- RhCoAl2 (#12): DFT-PBEsol (remark: not the ground state) E_f -0.47 eV per atom
- PtNi (#166): DFT-PBEsol DOS near EF (about ±0.2 eV) 1.470 states/eV per atom, average electron speed at the Fermi level 3.342 10⁵ m/s, spin polarization near EF -64.13 %, maximum site-projected spin moment 0.775 μ_B [measured: Ni0.5Pt0.5 (alloy, Fm-3m): ordered moment 0.28 μB (for Ni, magnetic diffuse neutron scattering)]